DFT results

zirconium germanate (Cmmm, no. 65) was studied in LDA, where its atomic volume equals 11 A^3/atom. When ZrGeO4 (I41/a) is measured, the volume is 10.41 Å³/atom (diffraction).
MgScTi (I4mm, no. 107) was studied in HSEsol, where its mean density of states in a window of roughly ±0.2 eV centred on E_F equals 0.380 states/eV per atom and its average Fermi velocity equals 4.651 10⁵ m/s.
Within GGA-PBEsol, Zn₆SSe₅ (P3m1, no. 156) is found to have a hole eff. mass (directional harmonic avg.) of 0.288 m0, a G_H of 28.93 GPa, a VRH Young's modulus of 75.80 GPa, an elastic modulus C11 of 107.3 GPa and an elastic modulus C12 of 50.60 GPa.
Within GGA-PBEsol, Ta2Si3C4Ge (I-4m2) (-3% biaxial strain in the (110) plane) (remark: doubtful) is found to have a strain energy per atom of 16.85 meV/atom.
Er₃InC (Pm-3m, no. 221) (on the lattice of Er3InO) was studied in HISS, where its mean density of states in a window of roughly ±0.2 eV centred on E_F equals 0.069 states/eV per atom, its spin polarization near E_F equals 15.42 % and its maximum local spin moment equals 2.989 μB.
Within GGA-PBEsol, MgNi₂Al (P4/mmm, no. 123) is found to have a mean density of states in a window of roughly ±0.4 eV centred on E_F of 0.499 states/eV per atom.
Y4Al3GaO12 (P-1) was studied in HSE (remark: without LO-TO splitting), where its highest-frequency Γ mode without LO–TO splitting equals 727 cm^-1.
BaAg₂Sn₂ (I4/mmm, no. 139) (+0.75% biaxial strain in the (100) plane) was studied in PET-OMAD-S (machine-learned potential), where its atomic volume equals 26 A^3/atom. Experimentally, unstrained BaAg2Sn2 (I4/mmm) has a volume of 26.26 Å³/atom (diffraction).
Within GGA-PBEsol, Ta₂Ti₂Ru (I4/mmm, no. 139) is found to have an atomic volume of 16 A^3/atom.
Within vdW-DF3-opt1, Ti2PtAl3 (Cmmm) is found to have a ΔE_f of -0.7 eV/atom.
Within SG4, strontium aluminum tantalate (Fm-3m, no. 225) (on the lattice of Ba2AlTaO6) is found to have a low-frequency dielectric constant of 35. Experimentally, unstrained Sr2AlTaO6 (Fm-3m) has a static permittivity of 12.
Within PET-OMat-S (machine-learned potential), δ-Al3Ni2 (P-3m1) (remark: without LO-TO splitting) is found to have a highest-frequency Γ mode without LO–TO splitting of 376 cm^-1.
CoNi₂Cu (P4/mmm, no. 123) was studied in GGA-PBEsol, where its atomic volume equals 11 A^3/atom.
Within optB88-vdW, Ir4Bi4TeSe3 (R3) (remark: without LO-TO splitting) is found to have a highest-frequency Γ mode without LO–TO splitting of 195 cm^-1.
LuTaS₄ (C2/c, no. 15) (+1% uniaxial strain along [001]) was studied in GGA-PBEsol, where its wavenumber of the lowest-lying optical phonon at the Brillouin zone centre (negative if imaginary) equals 69.57 cm^-1.
Within HSE, MgZnS₂ (P-4m2, no. 115) (remark: doubtful: it includes the strain energy of another functional's geometry) is found to have an E − E(R3m) of -1.97 meV/atom.
Within HISS, VPd₆In (P4/mmm, no. 123) is found to have a theoretical E_g of 0.0 eV.
Within GGA-PBEsol, MgTaRu₂ (Fm-3m, no. 225) is found to have an intrinsic resistivity at 300 K of 14 uOhm cm.
Within AM05, PdNi₂Ga (P4/mmm, no. 123) (+0.8% biaxial strain in the (110) plane) is found to have an atomic volume of 12 A^3/atom.
Within LDA, PtAg3 (Pm-3m) (at 4 GPa) (remark: without LO-TO splitting) is found to have a highest-frequency Γ mode without LO–TO splitting of 208 cm^-1.
Within r²SCAN, HfSnO₄ (Pmn2₁, no. 31) (remark: without LO-TO splitting) is found to have a highest-frequency Γ mode without LO–TO splitting of 693 cm^-1.
HgZn₃Se₂Te₂ (Cm, no. 8) was studied in GGA-PBEsol (remark: without LO-TO splitting), where its highest-frequency Γ mode without LO–TO splitting equals 211 cm^-1.
Within LDA, MoAl₅ (R-3c, no. 167) is found to have a mean density of states in a window of roughly ±0.4 eV centred on E_F of 0.268 states/eV per atom.
chromium disulfide (Pa-3, no. 205) was studied in TM, where its mean density of states in a window of roughly ±0.4 eV centred on E_F equals 0.204 states/eV per atom, its spin polarization near E_F equals -12.67 % and its maximum local spin moment equals 2.575 μB.
ZrNb₂C₂ (Immm, no. 71) was studied in r²SCAN+SOC, where its atomic volume equals 14 A^3/atom.
Within BEEF-vdW, cubic antiperovskite Ca3GeO (Pm-3m) (-0.75% uniaxial strain along [001]) is found to have a strain energy per atom of 0.434 meV/atom and an axial stress under uniaxial loading (tensile positive) of -0.737 GPa.
Within r²SCAN, LaYO3 (P21/m) is found to have a theoretical E_g^dir of 4.560 eV.
Y2ZnAl3 (P63/mmc) was studied in LDA, where its ΔE_f equals -0.5 eV/atom.
MgCd2Zn3S6 (P3m1) was studied in r²SCAN, where its atomic volume equals 22 A^3/atom.
MnFeAl (P4/nmm, no. 129) was studied in optB88-vdW+SOC, where its theoretical E_g equals 0.0 eV.
Sn₃Pb₃Si₂ (P3m1, no. 156) was studied in HSE, where its atomic volume equals 33 A^3/atom.
Within HSE, TiPt3 (I4/mmm) (remark: without LO-TO splitting) is found to have a highest-frequency Γ mode without LO–TO splitting of 182 cm^-1.